Computed values

crystal, symmetry, system, method, remark, result, measured
ThTe, Pm-3m, -, DFT-PBEsol, -, "ρ_el-ph (T = 300 K, lowest-resistivity direction) 6.70 μΩ·cm; maximum-to-minimum directional resistivity ratio 1.00; phonon contribution to the electrical resistivity at 77 K (Ziman formula) 1.28 μΩ·cm; relative temperature coefficient of the electron-phonon resistivity, d(ln ρ)/dT, at 300 K 0.348 % per K; τ_Drude(300 K) 39.0 fs; DFT-PBEsol intraband plasma frequency 4.32 eV", -
LiTlS2, "I4/mcm, tetragonal", -, DFT-r2SCAN, -, E_form -0.5 eV atom⁻¹, -
Tl3PbBr5, "P212121, orthorhombic", -, r2SCAN+rVV10, -, ω_max(Γ) without LO-TO splitting 136 cm⁻¹; position of the strongest Raman peak between 120 and 400 cm⁻¹ 133 cm⁻¹; differential Raman cross-section per unit volume of the most intense peak between 120 and 400 cm⁻¹ 315.7 10⁻⁹ per cm and steradian; differential Raman cross-section per unit volume summed over all non-LO lines between 120 and 400 cm⁻¹ 347.3 10⁻⁹ per cm and steradian; peak area of the strongest Raman mode in the 120–400 cm⁻¹ region normalized to the area of the entire spectrum 22 %, -
BiZnSeBr3, P3m1, -, r2SCAN+rVV10, -, electron effective mass m* 0.27 m_0, -
BaMg2P2, I4/mmm, carriers: holes, "a calculation of masses (PBEsol's bands fitted to HSE06's, with spin-orbit coupling)", -, assured N_v*K* for holes (HSE06) 4.5; min[E_VB1(k) − E_VB2(k)] for the top two valence bands near the VBM (HSE06) 0.81 eV, -
Rb3MoO3F3, "R3, rhombohedral", -, "at 0 K, r2SCAN", -, maximum clamped Pockels coefficient r^S 3.54 pm/V; largest product of refractive index cubed and clamped Pockels coefficient 12.4 pm/V; constant-strain n³r normalised by the permittivity along the field for the most favourable direction 1.84 pm/V, -
SnCl2, "P-3m1, trigonal", -, r2SCAN+rVV10, -, ω_max(Γ) without LO-TO splitting 185 cm⁻¹; position of the strongest Raman peak between 120 and 400 cm⁻¹ 185 cm⁻¹; differential Raman cross-section per unit volume of the most intense peak between 120 and 400 cm⁻¹ 664.5 10⁻⁹ per cm and steradian; differential Raman cross-section per unit volume summed over all non-LO lines between 120 and 400 cm⁻¹ 779.8 10⁻⁹ per cm and steradian; peak area of the strongest Raman mode in the 120–400 cm⁻¹ region normalized to the area of the entire spectrum 85 %, -
MgMoB4, Cmmm, -, DFT-r2SCAN, -, net spin moment 0.0 μB/atom, -
Tc4O11F6, "P-1, triclinic", "gap: G0W0, wavelength: 589, thickness: 500", r2SCAN+rVV10 with independent particles and G0W0's gap, -, spread in the absorption edge across light polarizations 0.19 eV; optical absorption coefficient α at 589 nm 0.00 per μm; maximum theoretical power conversion efficiency (PCE) of a solar absorber layer 500 nm thick 0.4 %; IPA optical dielectric constant 4.83; ν_d 15.9, -
Pb2GeSe3, "P-3m1, trigonal", -, r2SCAN+rVV10, -, D_calc 7.56 g/cm^3; E_compound − E_competing phases 49 meV atom⁻¹; cohesive energy E_c 3.54 eV atom⁻¹, -
Rb2Pt3S4, "Fmmm, orthorhombic", -, DFT-r2SCAN, -, computed energy gap 1.6 eV, -
Ca13Mg8Te7O42, R3, -, DFT-r2SCAN, -, net spin moment 0.0 μB/atom, -
W3NiB3, "Cmcm, orthorhombic", -, r2SCAN+rVV10, -, E_compound − E_competing phases -8 meV atom⁻¹, -
Th2O2NF, "P-4m2, tetragonal", -, DFT-HSE06, -, computed E_g^dir 4.90 eV; D_calc 9.78 g/cm^3, -
Nb6ReRh, "Pm-3, cubic", -, PBEsol with the coupling to phonons, -, Sommerfeld constant γ 29.67 mJ/(mol K²), -
CsLiThSe3, Cmcm, -, r2SCAN+rVV10, -, D_calc 5.41 g/cm^3; E_compound − E_competing phases -23 meV atom⁻¹; cohesive energy E_c 4.64 eV atom⁻¹, -
K3InP2, Ibam, -, DD-r2SCANH with spin-orbit coupling, -, computed energy gap 2.1 eV, -
CdSbO2Br, "P21/m, monoclinic", -, an optimally tuned hybrid (PBE-based), -, tuned short-range exact-exchange mixing parameter 37.7 %; quadratic spread of the Wannier function used to tune the functional 1.79 Å², -
spinel CdAl2Se4, -, -, DFT-HSE06, -, computed energy gap 2.4 eV, "CdAl2Se4 (I-4): band gap 3.07 eV (single crystal, 85 K, transmittance and reflectance)"
MgPdPtSn2, "P3m1, trigonal", -, DFT-r2SCAN, -, net spin moment 0.0 μB/atom, -
Li3Mg2Pd3Ge3, "P3m1, trigonal", "wavelength: 532, thickness: 10", "PBEsol, from the optical spectrum", -, free-carrier plasma frequency ω_p 5.92 eV, -
KAg2P4, "I4/mmm, tetragonal", -, DFT-r2SCAN, -, net spin moment 0.0 μB/atom, -
Lu5YCu4, P4/mmm, -, DFT-r2SCAN, the magnetic order is undecided, largest atomic magnetic moment 0.22 μB; J_s 0.00 T; absolute value of the spin polarization at E_F 0.0 %; energy of the lowest non-ferromagnetic order relative to the ferromagnetic state -1 meV per magnetic atom, -
RaAcAu3Pb, "P3m1, trigonal", "wavelength: 633, thickness: 10", "r2SCAN, from the optical spectrum", -, free-carrier plasma frequency ω_p 2.56 eV, -
Li2Cd2In, R-3m, -, DFT-r2SCAN, -, average volume per atom 19 Å³/atom, -
Hf2NCl2, "P-3m1, trigonal", -, r2SCAN+rVV10, -, charge-current spin polarization P_j (majority spin positive) 0.0 %; rms Fermi velocity 8.19 10⁵ m/s; lowest plasma frequency ω_p along any direction 0.54 eV; ρλ product 19.6 10⁻¹⁶ Ω m²; minimum ρλ over the transport axes 13.1 10⁻¹⁶ Ω m²; maximum plasma frequency over all directions 5.57 eV, -
ThAs, Fm-3m, -, DFT-r2SCAN, -, phonon-limited resistivity at 300 K along the most conductive direction (r2SCAN) 17.45 μΩ·cm; resistivity anisotropy ρ_max/ρ_min (r2SCAN) 1; r2SCAN electron-phonon resistivity at 77 K in the Ziman approximation 3.33 μΩ·cm; temperature coefficient of the phonon-limited resistivity at 300 K in r2SCAN 0.35 % per K; r2SCAN Drude scattering time τ at 300 K 9.7 fs; ħω_p (r²SCAN) 5.37 eV, -
BeIn2F4, "Pnma, orthorhombic", -, DFT-HSE06, -, computed energy gap 3.1 eV, -
K2NiF4-type Ba2PbO4, -, -, r2SCAN+rVV10, -, D_calc 7.39 g/cm^3; E_compound − E_competing phases -21 meV atom⁻¹; cohesive energy E_c 5.00 eV atom⁻¹, density 7.34 g/cm³ (tetragonal)
double perovskite Ba2ScNbO6, "Fm-3m, cubic", -, DFT-r2SCAN, -, Debye sound velocity 4.53 km s⁻¹; highest acoustic velocity v_max over all propagation directions 7.00 km s⁻¹; minimum sound velocity over all directions 4.07 km s⁻¹; polycrystalline acoustic impedance 42.2 MRayl; minimum lattice thermal conductivity at 300 K (Cahill model) 1.19 W/mK, -
YAgS2, I41md, -, DD-r2SCANH with spin-orbit coupling, -, DD-r2SCANH minimum direct gap minus fundamental gap 1.38 eV, -
Ca4SmO(BO3)3, Cm, -, DFT-r2SCAN, -, E_form -3.2 eV atom⁻¹, -